Simulation summary

AlB2N3 in No. 36 | PET-OMAD-S (machine-learned potential) | Voigt–Reuss–Hill shear modulus 201.1 GPa | Hill Young's modulus EH 490.0 GPa | highest phonon frequency at q = 0 for the cell used in the calculation 997.3 cm-1 | energy of mixing ΔE_mix (reference states: AlN and BN, both in space group P63mc) 152.1 meV per atom | Poisson's ratio (Voigt–Reuss–Hill average) 0.218 | Vickers hardness (empirical model) 30.37 GPa
fluorite CaF2, at 4 GPa | PET-OMAD-S (machine-learned potential) | Voigt–Reuss–Hill shear modulus 49.68 GPa | Hill Young's modulus EH 129.2 GPa | C11 196.1 GPa | C12 64.00 GPa | C44 41.02 GPa | Poisson's ratio (Voigt–Reuss–Hill average) 0.301; vs expt.: CaF2 (Fm-3m) at ambient pressure: Young's modulus 110 GPa (295.5 K, Hill average of single-crystal constants), C11 165 GPa (single crystal, 220 K), C12 44.51 GPa (single crystal, 300 K), C44 34.49 GPa (single crystal, 220 K), Poisson's ratio 0.28 (polycrystal, hot forged); CaF2 (fluorite, Fm-3m) at ambient pressure: shear modulus 42.5 GPa
Rb3VO8 in No. 121 | PBEsol | Voigt–Reuss–Hill shear modulus 15.28 GPa | Hill Young's modulus EH 39.83 GPa | C11 75.21 GPa | C12 22.47 GPa | C13 17.14 GPa
defect chalcopyrite ZnAl2Se4 | PET-OMAD-S (machine-learned potential) | Voigt–Reuss–Hill shear modulus 26.73 GPa | Hill Young's modulus EH 65.95 GPa | C11 61.18 GPa | C12 27.73 GPa | C13 31.49 GPa | C33 68.96 GPa
BeTe in F-43m | PBEsol | Voigt–Reuss–Hill shear modulus 40.69 GPa | Hill Young's modulus EH 99.66 GPa | C11 99.94 GPa | C12 40.48 GPa | C44 50.21 GPa | highest phonon frequency at q = 0 for the cell used in the calculation 542.4 cm-1; vs expt.: BeTe (F-43m): C11 89 GPa (film, Raman frequencies of folded acoustic phonons)
NaI in No. 225 | PBE | Voigt–Reuss–Hill shear modulus 8.58 GPa | Hill Young's modulus EH 21.76 GPa | C11 31.16 GPa | C12 7.95 GPa | C44 6.99 GPa | highest phonon frequency at q = 0 for the cell used in the calculation 116.9 cm-1; vs expt.: shear modulus 8.59 GPa, Young's modulus 22 GPa, C11 30.3 GPa (NaCl type, single crystal, 298 K), C12 9.12 GPa (single crystal, 300 K), C44 7.42 GPa (NaCl type, single crystal, 298 K, adiabatic)
β-BeO, +2.25% [100]/[001] shear strain | PBEsol | Voigt–Reuss–Hill shear modulus 127.9 GPa | Hill Young's modulus EH 317.9 GPa | energy difference ΔE with respect to the unstrained lattice 1.457 meV per atom | tangential stress 2.902 GPa | Poisson's ratio (Voigt–Reuss–Hill average) 0.243; vs expt.: unstrained BeO (P63mc): shear modulus 162 GPa, Young's modulus 345 GPa (sintered ceramic), Poisson's ratio 0.26 (ceramic, 99.5% BeO)
Sc2AlN3 in No. 71 | PBEsol | Voigt–Reuss–Hill shear modulus 159.7 GPa | Hill Young's modulus EH 386.4 GPa | Poisson's ratio (Voigt–Reuss–Hill average) 0.210 | longitudinal sound velocity vl (polycrystalline) 10.09 km/s | transverse wave speed cT in a polycrystalline solid 6.113 km/s
CaWO4 in I41/a | PET-OMAD-S (machine-learned potential) | Voigt–Reuss–Hill shear modulus 28.38 GPa | Hill Young's modulus EH 76.33 GPa | C11 143.0 GPa | C12 69.64 GPa | C13 47.53 GPa | C33 127.9 GPa; vs expt.: shear modulus 37.23 GPa (tetragonal, 293 K, Hill average of measured adiabatic single-crystal elastic constants), Young's modulus 96 GPa, C11 146 GPa (tetragonal, single crystal, 298 K), C12 65.9 GPa (4.2 K, ultrasound velocities), C13 39.2 GPa (tetragonal, single crystal, 298 K), C33 128 GPa (single crystal, 293 K)
ordered W0.5Mo0.5Si2 in No. 123 | PET-OMAD-S (machine-learned potential) | Voigt–Reuss–Hill shear modulus 163.6 GPa | Hill Young's modulus EH 388.8 GPa | C11 381.7 GPa | C12 115.1 GPa | C13 96.95 GPa | C33 495.6 GPa
AlB2-type YB2 | r²SCAN (remark: doubtful) | Voigt–Reuss–Hill shear modulus 157.4 GPa | Poisson's ratio (Voigt–Reuss–Hill average) 0.142 | longitudinal sound velocity vl (polycrystalline) 8.652 km/s | transverse wave speed cT in a polycrystalline solid 5.590 km/s | θD from elastic constants 794.6 K
TlSe-type TlInTe2 in I4/mcm | PET-OMAD-S (machine-learned potential) | Voigt–Reuss–Hill shear modulus 12.92 GPa | Hill Young's modulus EH 32.81 GPa | C11 34.25 GPa | C12 16.09 GPa | C13 15.61 GPa | C33 54.29 GPa
antifluorite Na2Se in No. 225 | PBEsol | Voigt–Reuss–Hill shear modulus 15.22 GPa | Hill Young's modulus EH 38.13 GPa | C11 46.47 GPa | C12 15.31 GPa | C44 14.99 GPa
InBN2 in No. 115 | PET-MAD-S 1.6 (machine-learned potential) | Voigt–Reuss–Hill shear modulus 100.6 GPa | Hill Young's modulus EH 262.0 GPa | C11 386.6 GPa | C12 72.42 GPa | C13 164.7 GPa | C33 445.6 GPa
ordered TlBiTe1.5Se0.5 in No. 8 | PBEsol | Voigt–Reuss–Hill shear modulus 20.77 GPa | Hill Young's modulus EH 52.29 GPa | highest phonon frequency at q = 0 for the cell used in the calculation 121.2 cm-1 | energy of mixing ΔE_mix (reference states: TlBiSe2 and TlBiTe2, both in space group R-3m) 4.766 meV per atom | Poisson's ratio (Voigt–Reuss–Hill average) 0.259 | longitudinal sound velocity vl (polycrystalline) 2.783 km/s
Ga2AlP2Sb in No. 156 | PET-OMAD-S (machine-learned potential) | Voigt–Reuss–Hill shear modulus 35.95 GPa | Hill Young's modulus EH 91.71 GPa | C11 119.5 GPa | C12 45.32 GPa | C13 36.76 GPa | C33 136.8 GPa